Computed values

compound; symmetry; system; functional; remark; result; observed
ScNi2Si2 (scandium nickel silicide); I4/mmm, tetragonal; -; RPA@r2SCAN; -; formation energy from the elements -0.70 eV/atom; -
HfSiO4 (hafnium silicate); I41/amd, tetragonal; at 15 gigapascals; DFT (r2SCAN); -; "unit-cell edge length a 6.425 Å; c lattice constant 5.881 Å; ρ_calc 7.402 g cm⁻³; mean NN distance 1.677 Å; d_min(O–first shell) 1.602 Å; distance from oxygen to the furthest atom in its first coordination sphere 1.602 Å"; "HfSiO4 (hafnon (zircon type), I41/amd) at ambient pressure: density 6.97 g/cm³; HfSiO4 (zircon-type tetragonal, I41/amd): a = 6.571, c = 5.972 Å (ceramic, 300 K, X-ray diffraction)"
RuGaGe (ruthenium gallium germanide); F-43m, cubic; -; r2SCAN+rVV10; -; formation energy from the elements -0.06 eV/atom; -
Ti5NbAl2C4 (titanium niobium aluminum carbide); P3m1, trigonal; -; SevenNet-l3i5 (machine-learned potential); -; formation energy from the elements -0.80 eV/atom; -
NbZrCN; R3m, rhombohedral; -; OFR2; -; "D(E) averaged from about 0.2 eV below to about 0.2 eV above EF 0.336 states/eV per atom; average electron speed at the Fermi level 6.550 10⁵ m/s"; -
intermetallic ZrTiZn4; F-43m, cubic; biaxial ε∥ = +0.75%, (001) plane; DFT (r2SCAN); -; magnetic moment 0.43 μ_B/atom; -
WC-type zirconium monosulfide; P-6m2, hexagonal; (10-10) in-plane biaxial strain of +2%, no out-of-plane cell relaxation; PET-OMAD-S (machine-learned potential); without LO-TO splitting; highest phonon wavenumber at q = 0 (without LO–TO splitting) 310 cm-1; -
Ga3Al4P7 (gallium aluminum phosphide); I-4m2, tetragonal; -; DFT (r2SCAN); without LO-TO splitting; highest phonon wavenumber at q = 0 (without LO–TO splitting) 491 cm-1; -